DFT results

We ran GGA-PBEsol on ordered Ga$_{0.5}$In$_{0.5}$YN$_2$ (space group #10) and found that its G$_{Hill}$ is 65.45 GPa, its E$_{VRH}$ is 174.8 GPa, its ν$_{VRH}$ is 0.335, its longitudinal wave speed c$_L$ in a polycrystal is 6.198 km/s and its polycrystalline transverse sound velocity is 3.086 km/s.
We ran GGA-PBE on ordered HfGe$_{0.5}$Si$_{0.5}$O$_4$ (space group #82) and found that its formation energy from the elements is -2.86 eV atom⁻¹.
When MgGaAlSe$_4$ (space group #82) (at 1 GPa) is calculated with GGA-PBEsol, the directionally averaged hole effective mass (harmonic mean) is 0.910 m_0.
When NiSb (nickel antimonide) (space group #216) is calculated with GGA-PBE, the average volume per atom is 23.2 Å^3/atom. Experiment gives NiSb (P63/mmc) a volume of 17.22 Å³/atom (diffraction).